When eulytine (bismuth orthosilicate) is calculated with DD-r2SCANH with spin-orbit coupling, the theoretical VBM–CBM gap is 5.82 eV. Experiment gives it an optical gap of 4.35 eV (single crystal, transmission cut-off wavelength).
We ran r2SCAN+U, with Eu²⁺ and U = 5 eV on Eu₂IF₃ (P3̄m1) and found that its band gap calculated using r²SCAN+U with explicit 4f electrons is 3.87 eV.
We ran r2SCANh on CrScF₅ (P1̄) and found that its theoretical direct band gap is 3.97 eV and its mass per unit volume is 3.09 g/cm³.
When Hg₅Sm₃ (Cmcm) is calculated with DFT-PBEsol, the heat of formation is -0.56 eV atom⁻¹.
When nickel orthovanadate (P2₁/c) is calculated with DFT-r2SCAN, the net magnetization is 0.00 μ_B/atom.
We ran DFT-HSE06 on BaB₂O₃F₂ (C2) and found that its theoretical VBM–CBM gap is 8.17 eV.
When GaAsTe (P2₁) is calculated with rev-vdW-DF2, the V/N is 28.1 Å³ per atom.
When calcium peroxide (Pnma) is calculated with DFT-r2SCAN, the V/N is 12.5 Å³ per atom.
When Y₂K₂GeTe₅ (R3m) is calculated with r2SCAN+rVV10, the mass per unit volume is 4.80 g/cm³ and the atomization energy per atom is 4.02 eV atom⁻¹.
When CuKTe (P6₃/mmc) is calculated with DFT-HSE06, the theoretical VBM–CBM gap is 1.74 eV.
We ran DFT-r2SCAN on LuSc2Hf6 (R3m) (remark: the magnetic order is undecided) and found that its net magnetization is 0.17 μ_B/atom.
We ran DFT-r2SCAN on GaMg₂B₂ (R3̄m) and found that its shear elastic modulus is 67 GPa and its elastic modulus (E) is 163 GPa.
When Rh₂YSi₂ (I4/mmm) is calculated with DFT-r2SCAN, the mass per unit volume is 7.17 g/cm³, the formation energy with respect to competing phases is -101 meV/atom, the atomization energy per atom is 6.06 eV atom⁻¹ and the density of states at the Fermi level is 0.45 per eV per atom.
When AlB2-type ScB2 (P6/mmm) is calculated with DFT-PBE, the mass per unit volume is 3.67 g/cm³, the atomization energy per atom is 6.38 eV atom⁻¹ and the density of states at the Fermi level is 0.32 per eV per atom. In experiments on it, the density is 3.67 g/cm³ (hexagonal).
When Au₄Ho₃ (R3̄) is calculated with DFT-PBE, the V/N is 22.3 Å³ per atom.
We ran DFT-HSE06 on CuDyRb₂Se₃ (P6₃/mmc) (remark: 4f levels left out) and found that its theoretical VBM–CBM gap is 1.60 eV.
When Ti₆Cd₁₃LiCl₃₈ (P1) is calculated with r2SCAN+U+rVV10, the theoretical VBM–CBM gap is 0.53 eV.
We ran rev-vdW-DF2 on rubidium orthoborate (P6̄2m) and found that its V/N is 55.0 Å³ per atom.
We ran r2SCAN+U on Mn₃Co₂F₁₀ (C2) and found that its heat of formation is -2.70 eV atom⁻¹.
We ran PBEsol+DMFT at 600 K with a fixed double counting on Fe₃Zr₂Si (R3̄m) (double counting: fixed, kelvin: 600) and found that its magnetic-ion character at the poorer band edge in DMFT, set to 0 if gapless or if a wide band determines the gap is 0.0 %.
When SnGaV₆ (Pm3̄) is calculated with DFT-PBE, the V/N is 14.5 Å³ per atom.
We ran DFT-r2SCAN on serrabrancaite (MnPO₄·H₂O) and found that its shear elastic modulus is 41 GPa and its elastic modulus (E) is 103 GPa.
When lead selenide (I4₁/a) is calculated with DFT-PBE, the V/N is 31.8 Å³ per atom. When PbSe (Fm-3m) is measured, the volume is 28.71 Å³/atom (diffraction).
We ran DFT-r2SCAN on LuNiBe2Si (I4mm) and found that its heat of formation is -0.41 eV atom⁻¹.